Benchmark for SrAgSb (P63/mmc)

Volume. In the lab it is 27.93 Å³/atom (diffraction). Calculations give 28.02 Å³/atom with r2SCAN+rVV10, 27.41 Å³/atom with PET-OMAD-S (machine-learned potential), 29.07 Å³/atom with DFT-PBE, 27.36 Å³/atom with DFT-PBEsol, 28.8 Å³/atom with mBEEF, 28.71 Å³/atom with hybrid DFT (HSE06), 28.62 Å³/atom with DFT (r2SCAN), 27.35 Å³/atom with SevenNet-0+D3(BJ) (machine-learned potential) and 25.79 Å³/atom with PBEsol+D3(BJ).

Lattice constant a. In the lab it is 4.763 Å (single crystal, powder XRD) and 4.762 Å (diffraction). Calculations give 4.779 Å with DFT (r2SCAN) and 4.729 Å with DFT-PBEsol.

Transverse speed of sound. Experiment gives 2.236 km/s (polycrystal, 295 K, ultrasonic pulse). Calculations give 2.27 km/s with r2SCAN+rVV10.

Debye temperature. Measurements give 243 K (polycrystal, from elastic constants, from room-temperature ultrasonic sound velocities). Calculations give 246 K with r2SCAN+rVV10.

Longitudinal speed of sound. Measurements give 3.803 km/s (polycrystal, 295 K, ultrasonic pulse). Calculations give 3.84 km/s with r2SCAN+rVV10.

Lattice constant c. In the lab it is 8.534 Å (single crystal, powder XRD) and 8.532 Å (diffraction). Calculations give 8.476 Å with DFT-PBEsol and 8.688 Å with DFT (r2SCAN).